First-principles data

A sheet of SnPbSSe was studied in AM05 (remark: doubtful: the k-points may have missed a band edge, or a crossing of bands), where its CBM depth below vacuum equals 2.6 eV. NaAgCl2 [#123] was studied in PBEsol, where its lowest ω_opt(Γ) (< 0 if imaginary) equals 50.35 1/cm, its average electronic part of the relative permittivity equals 3.997, its isotropically averaged refractive index n(λ → ∞) equals 1.999 and its birefringence n_∥ − n_⊥ relative to the optic axis equals 0.005. Within r2SCAN+rVV10, TeCr3O8 [Pm] is found to have a magnetic moment per atom of 0.5 μB/atom. Within LDA, tetragonal strontium zirconium oxide is found to have a calculated bandgap of 3.6 eV. Al4PAs3 [#25] was studied in r2SCAN, where its density equals 3.394 g cm⁻³, its average nearest-neighbor distance equals 2.416 Å, its lattice parameter along the a axis equals 3.977 Å, its length of lattice vector b equals 7.955 Å, its c-axis length equals 5.623 Å and its avg. NN distance at the Al site (4 neighbors) equals 2.436 Å. Within SCAN, CdCoO2 [#47] is found to have a largest local magnetic moment (spin contribution) of 2.672 μ_B. Within PBEsol, FeCoPdMn [#47] is found to have a magnetic moment per atom of 1.3 μB/atom. WMoS4 [#187] (-1.2% biaxial strain parallel to (0001)) was studied in LDA (VWN), where its hole eff. mass (directional harmonic avg.) equals 0.726 m0. NaI3 [#139] was studied in PBE+D3(BJ), where its mean magnitude of the group velocity on the Fermi surface equals 11.49 10⁵ m/s. AgMnSi [#216] was studied in r2SCAN, where its magnetic moment per atom equals 1.4 μB/atom. Y2ScAlO6 [#187] was studied in MACE-MPA-0 (machine-learned potential), where its elastic stiffness coefficient c44 equals 95.81 GPa. Within WC, BaGaGeH [#156] (remark: without LO-TO splitting) is found to have a highest-frequency Γ mode without LO–TO splitting of 1141 1/cm. PbSnO2 [#99] was studied in r2SCAN+D3(BJ), where its formation energy equals -1.4 eV/atom. AlGaN2 [#156] was studied in PBEsol (remark: doubtful: it includes the strain energy of another functional's geometry), where its formation energy equals -1.0 eV/atom. Sr2ZnN2 [#139] (-2% biaxial strain parallel to (100)) was studied in PBEsol (remark: doubtful), where its average electronic part of the relative permittivity equals 6.668 and its isotropically averaged refractive index n(λ → ∞) equals 2.582. Within r2SCAN, Cd5S2SeTe2 [#160] (-1.5% axial strain in the [0001] direction) (remark: without LO-TO splitting) is found to have a highest-frequency Γ mode without LO–TO splitting of 286 1/cm. Within LDA, gallium(III) nitride (keeping the AlN lattice) is found to have a calculated smallest direct gap of 2.382 eV. Measurements on unstrained GaN (P63mc) find a band gap of 3.4 eV (bulk). CuCdGaO3 [#156] (keeping the CuCdInO3 lattice) was studied in PBEsol, where its calculated bandgap equals 0.0 eV. arsenic(III) iodide [#148] (pressure: 0.5 GPa) was studied in rVV10, where its calculated bandgap equals 2.0 eV. In the lab, AsI3 (R-3) at ambient pressure shows a band gap of 2.31 eV (90 K, indirect, optical absorption). manganochromite (manganese chromite) was studied in LDA, where its largest local magnetic moment (spin contribution) equals 4.136 μ_B. ZrMoN2 [#166] (+1.5% biaxial strain parallel to (0001)) was studied in WC, where its calculated bandgap equals 0.0 eV. MoSn2S3Se3 [#156] was studied in LDA (remark: doubtful), where its density of states N(E) averaged over approximately E_F ± 0.2 eV equals 0.236 states/eV per atom. Within r2SCAN, cubic BaSnO3 [Pm-3m] (-1% uniaxial strain along [001]) is found to have a V/N of 14 Å³/atom. As measured, unstrained BaSnO3 (Pm-3m) has a volume of 13.87 Å³/atom (diffraction). Co2NiCu2Al5 [#99] was studied in LDA, where its magnetic moment per atom equals 0.0 μB/atom.